At the DFT-r2SCAN level, AsS$_{4}$Zr$_{3}$ (R$\bar{3}$m, no. 166) shows a computed bandgap energy of 0.00 eV.
According to r2SCAN+rVV10, Ti6WO15 (P21/m) has a modulus of elasticity in shear of 63 GPa and an E-modulus of 164 GPa.
Measurements on CuO2 (Fmmm) find a volume of 18.93 Å³/atom (diffraction). According to r2SCAN+U, CuO2 (Pbca) has a mean atomic volume of 9.8 Å^3/atom.
According to r2SCAN with the RPA's correction, a neutral vacant Pt site in Cu3Au-type Pt$_{3}$Sc has a RPA-corrected platinum vacancy formation energy of 2.34 eV.
At the DFT-r2SCAN level, the (11$\bar{2}$2) facet of AlB2-type B$_{2}$Y shows an electron work function of 3.02 eV.
According to DFT-r2SCAN, Cd$_{4}$Mg$_{3}$S$_{7}$ (P6$_{3}$, no. 173) has a mean atomic volume of 24.1 Å^3/atom.
At the r2SCAN+rVV10 level, the (11-20) surface of ZnBe3Te4 (P3m1) shows an E$_{vac}$ − E$_{VBM}$ of 5.43 eV.
According to DFT-r2SCAN, the (110) surface of ScMgIr2 (Fm-3m) has an electron work function of 4.33 eV.
At the DFT-r2SCAN level, the (010) facet of AlF$_{19}$H$_{20}$Mg$_{3}$O$_{21}$Zn$_{16}$ (P1, no. 1) shows a specific surface energy of 0.76 J/m^2.
According to DFT-r2SCAN, LaLuO3 (Pnma) has a density of 8.17 g/cm3, an E$_{compound}$ − E$_{competing}$ phases of -10 meV/atom and an energy of cohesion of 7.11 eV per atom.
At the DFT-r2SCAN level, Co$_{2}$Pt (C2/m, no. 12) shows a maximum local magnetic moment of 2.05 μ_B, a net magnetization of 1.27 T, an unsigned degree of spin polarisation at E$_{F}$ of 52 % and an energetic preference for ferromagnetism over the lowest-lying alternative ordering of 21 meV per magnetic atom.
At the DFT-r2SCAN level, the (130) facet of Cu$_{2}$Ge$_{3}$Sr$_{3}$ (Cmcm, no. 63) shows an electron work function of 3.17 eV.
At the HSE06, as a correction to r2SCAN+rVV10 level, the (0001) facet of K$_{2}$Sr$_{8}$Te$_{9}$ (R$\bar{3}$m, no. 166) shows an ionisation energy (IE) of the most stable crystal face calculated with HSE06 of 1.61 eV and an electron affinity (EA) from the HSE06 hybrid functional of -0.89 eV.
At the r2SCAN+rVV10 level, P$_{2}$Ru$_{2}$Sn (I4/mmm, no. 139) shows a mean atomic volume of 15.5 Å^3/atom.
At the DFT-r2SCAN level, Cs2MgBr2Cl2 (I4/mmm) shows a modulus of elasticity in shear of 8 GPa and an E-modulus of 20 GPa.
According to r2SCAN+rVV10, Cl$_{3}$RbSn (P2$_{1}$, no. 4) has a net magnetization of 0.00 μB per atom.
According to DFT-r2SCAN, InAl3P4 (P63mc) has an incompressibility of 84 GPa.
At the DFT-r2SCAN level, As$_{6}$Cu$_{12}$Pd$_{5}$ (P31m, no. 157) shows an incompressibility of 128 GPa.
At the DFT-r2SCAN level, Cs3Al3Sb4 (P21/c) shows a modulus of elasticity in shear of 11 GPa and an E-modulus of 28 GPa.
According to DFT-r2SCAN, Ag$_{18}$F$_{36}$GdRh$_{5}$ (C2/m, no. 12) has a mean atomic volume of 14.1 Å^3/atom.
At the the study of doping limits (r2SCAN, against HSE06's band edges) level, O$_{7}$Sr$_{4}$Tl$_{2}$ (Cmcm, no. 63) shows a p-type doping limit above the VBM of 2.03 eV, an n-type doping limit (E$_{CBM}$ − E$_{F}$) of 0.27 eV and a lower of the two doping limits, each measured into the gap from its band edge of 0.27 eV.
According to G0W0 with spin-orbit coupling, NaSe$_{2}$Ta (R3m, no. 160) has a computed bandgap energy of 0.93 eV.
At the r2SCAN, over all directions level, As$_{8}$LiNa$_{7}$Pt$_{8}$S$_{16}$ (P1, no. 1) shows an effective mass of electrons of 0.62 m0.
At the DFT-r2SCAN level, CaCe4N6 (C2/m) shows a density of 6.06 g/cm3, an E$_{compound}$ − E$_{competing}$ phases of 120 meV/atom and an energy of cohesion of 5.69 eV per atom.